{"formula": "Hf2 O6 Sn1 Sr1", "sg": "Pmm2", "xc": "DFT (PBEsol)", "remark": "doubtful: it includes the strain energy of another functional's geometry", "formation energy from the elements [eV atom⁻¹]": -3.08}
{"formula": "Mo1 S8 W3", "sg": "Pmm2", "case": "(010) in-plane biaxial strain of +1.6%, no out-of-plane cell relaxation", "xc": "HSE06@PBE", "computed energy gap [eV]": 1.28, "observed": "Mo0.25W0.75S2 (alloy, P63/mmc): band gap 2.27 eV (1 layer, 300 K, scanning tunnelling spectroscopy)"}
{"formula": "Ba1 C2 Mg1 O6", "sg": "R-3m", "case": "(10-10) in-plane biaxial strain of +2.25%, no out-of-plane cell relaxation", "xc": "DFT (PBE)", "average nearest-neighbor distance [angstrom]": 1.547, "shortest Ba–neighbor distance in the first coordination shell [angstrom]": 2.990, "longest Ba bond length in the first coordination shell [angstrom]": 3.395}
{"formula": "Ba2CaSi6", "sg": "P-3m1", "xc": "PET-OMat-S (machine-learned potential)", "formation energy from the elements [eV atom⁻¹]": -0.33}
{"formula": "Nb1 Te4 W1", "sg": "Pmn2_1", "xc": "PBE+D3(BJ)", "longest Nb bond length in the first coordination shell [angstrom]": 2.914}
{"formula": "Pb3TiZr2O9", "sg": "Cmmm", "case": "at 3 GPa", "xc": "DFT (r2SCAN)", "cell volume per atom [Å³ per atom]": 13.5}
{"formula": "K1 O2 Sc1", "sg": "R-3m", "case": "ε = +3% along [1-100], all other strain components zero", "xc": "PET-MAD-S 1.6 (machine-learned potential)", "remark": "without LO-TO splitting", "highest phonon wavenumber at q = 0 (without LO–TO splitting) [1/cm]": 503}
{"formula": "Ge1 O6 Si2", "sg": "C222", "case": "under biaxial strain of -1.6% in the (001) plane", "xc": "PET-MAD-S 1.6 (machine-learned potential)", "elastic strain energy [meV/atom]": 2.821, "mean in-plane stress σ∥ (positive = tensile) [GPa]": -1.927}